B3PW91 run on SnBi2PbO6 (R3, #146) finished: theoretical minimum direct energy gap = 3.885 eV
DD-r2SCANH run on Al4SrO7 (C2/c, #15), +2% uniaxial strain along [010], other dimensions held finished: theoretical minimum direct energy gap = 7.549 eV [lab value: Al4SrO7 (C2/c): optical gap = 5.11 eV (powder, doped with 15% Dy3+, combustion synthesis, UV absorption)]
optB86b-vdW run on SnAlNaTeSe3 (P1, #1), at 4 GPa finished: theoretical minimum direct energy gap = 1.523 eV
GW (G0W0 from HSE06) run on Zn4CdO5 (I-4m2, #119) finished: theoretical minimum direct energy gap = 2.273 eV
r2SCAN+rVV10 run on YTlTe2 (R3m, #160) finished: theoretical minimum direct energy gap = 1.887 eV
RS-DDH run on Mg3RbKGeP4 (P2, #3), -1.2% uniaxial strain along [001] finished: theoretical minimum direct energy gap = 2.283 eV
HSE run on IrNaK2H6 (Fm-3m, #225), +0.8% biaxial strain in the (110) plane finished: theoretical minimum direct energy gap = 3.851 eV
GGA-PBEsol run on Al4In3P4As3 (R3m, #160) finished: theoretical minimum direct energy gap = 0.697 eV
HSE run on Zn2CdMg2S5 (I-4m2, #119), +1.5% biaxial strain in the (001) plane finished: theoretical minimum direct energy gap = 3.338 eV
r²SCAN run on Pt2Ge2TeS (P21, #4), at 10 GPa finished: theoretical minimum direct energy gap = 0.956 eV
SCAN run on NaAlS2 (C2/c) finished: theoretical minimum direct energy gap = 4.168 eV
GGA-PBEsol run on OsAgCsO4 (I-4, #82), on the lattice of CsNaOsO4 finished: theoretical minimum direct energy gap = 0.735 eV
HSE run on stannite CdCu2GeS4 finished: theoretical minimum direct energy gap = 1.646 eV [lab value: CdCu2GeS4 (wurtz-stannite, Pmn21): band gap = 2.0 eV (300 K, average or recommended value)]
HSE run on TaGaBa2O6 (Fm-3m, #225) finished: theoretical minimum direct energy gap = 5.470 eV
HSE12s run on GaSb3N3As (P3m1, #156) (remark: doubtful: this method may have relaxed the cell to another structure than the given one) finished: theoretical minimum direct energy gap = 0.806 eV, reciprocal of the direction-averaged inverse hole effective mass = 0.611 m_0
GGA-PBEsol run on Mg2BaAs2 (I4/mmm, #139), on the lattice of BaMg2P2 finished: theoretical minimum direct energy gap = 0.638 eV
r²SCAN run on M'-type TaYO4 finished: theoretical minimum direct energy gap = 4.984 eV [lab value: TaYO4 (C2/c): band gap = 5.0 eV (transmittance)]
HSE03 run on Sr2PI (P-3m1, #164), on the lattice of Ba2PI finished: theoretical minimum direct energy gap = 2.145 eV
HSE run on Al2Cu2SeSTe2 (C2, #5), +3% uniaxial strain along [010] finished: theoretical minimum direct energy gap = 1.781 eV
evGW@r2SCAN run on C2BiO3 (C2/m, #12), -2.4% biaxial strain in the (100) plane finished: theoretical minimum direct energy gap = 4.910 eV
HSE06+D3 run on H (Pa-3, #205) finished: theoretical minimum direct energy gap = 11.47 eV [lab value: H2 (solid, P63/mmc): band gap = 15.0 eV (solid molecular hydrogen)]
HISS+SOC run on Ga6AlAsSb6 (Imm2), +1% uniaxial strain along [100], other dimensions held finished: theoretical minimum direct energy gap = 1.124 eV, strain energy per atom = 1.041 meV/atom, axial stress under uniaxial loading (tensile positive) = 1.198 GPa
r²SCAN run on TaCs2SCl5 (I4mm, #107) finished: theoretical minimum direct energy gap = 2.714 eV
PBEsol+U run on BTaO4 (I41/amd) finished: theoretical minimum direct energy gap = 3.443 eV